Formula  Space group  Functional  Result  experiment
YbHgF4  I41/amd  PBE  largest atomic moment 0.49 μB; magnetisation 0.06 T; size of the spin polarisation at Fermi level 80 %  -
Cs5TlPo2S  Amm2, orthorhombic  optB86b-vdW  density 5.33 g/cm³; energy above competing phases 25 meV/atom  -
KCuHfSe3  P21/m, monoclinic  r²SCAN  density 5.75 g/cm³; cohesive energy 4.42 eV/atom  -
(C4H8O2)(Br2)  C2/m, monoclinic  r2SCAN+rVV10  magnetic moment 0.0 μB/atom  -
yttrium carbodiimide  C2/m, monoclinic  PBE  formation energy -0.8 eV/atom  -
K4Co3FeO8  P1  r2SCAN+U  formation energy -1.5 eV/atom  -
stannite-type copper zinc germanium selenide  -  HSEsol  calculated least direct gap 0.90 eV; density 5.66 g/cm³; energy above competing phases 6 meV/atom  density 5.48 g/cm³ (stannite, pycnometry); Cu2ZnGeSe4 (I-4): band gap 1.38 eV (powder, diffuse reflectance)
Cs2LiCeBr6  Fm-3m  r2SCAN+rVV10  density 4.28 g/cm³; energy above competing phases 0 meV/atom; cohesive energy 3.72 eV/atom  -
Cs2KScF6  Fm-3m, cubic  HSE06  calculated band gap 9.0 eV  -
CdThF6  Pmma, orthorhombic  r²SCAN  volume 12 Å³/atom  -
sodium peroxide  P63/mmc, hexagonal  r²SCAN  volume 12 Å³/atom  Na2O2 (P-62m): volume 12.48 Å³/atom (diffraction)
Al3CrO6  R3, rhombohedral  r²SCAN  formation energy -3.1 eV/atom  -
ordered Li4Sn0.5Si0.5  P4/m, tetragonal  r²SCAN  formation energy -0.3 eV/atom  -
LiNiMoCl6  P2221, orthorhombic  r2SCAN+U+rVV10  magnetic moment 0.0 μB/atom  -
KVSb  P4/nmm, tetragonal  r²SCAN  volume 30 Å³/atom  -
Li3Y2As2P  R3m, rhombohedral  HSE06 with spin-orbit coupling  excess of the least direct gap over the band gap by HSE06 with spin-orbit coupling 1.18 eV; narrowing of HSE06's band gap by spin-orbit coupling 0.05 eV  -